Within DFT (r2SCAN), CO₂ in #205 is found to have a magnetic moment of 0.0 μB per atom. Within HSEsol, Cs2PdBrCl4 in P4/mmm is found to have a volume of 34 Å³ per atom. Al₃Ni₂La in #191 was studied in DFT (r2SCAN), where its magnetic moment equals 0.0 μB per atom. Within DFT (r2SCAN), Nb₂Cd₂O₇ in #227 is found to have a calculated least direct gap of 3.01 eV. When RhTe2 (Pa-3) is measured, the volume is 22.27 Å³/atom (diffraction). Within r²SCAN+rVV10, 1T-RhTe₂ is found to have a volume of 24 Å³ per atom. IrSBr₅ in #5 was studied in r²SCAN+rVV10, where its density equals 4.74 g/cm³, its energy above competing phases equals 52 meV/atom and its cohesive energy equals 2.79 eV/atom. zircon-type CrErO₄ was studied in DFT (PBE), where its formation energy equals -2.6 eV per atom. Within r²SCAN+U, TiKF₄ in #123 is found to have a calculated least direct gap of 2.05 eV.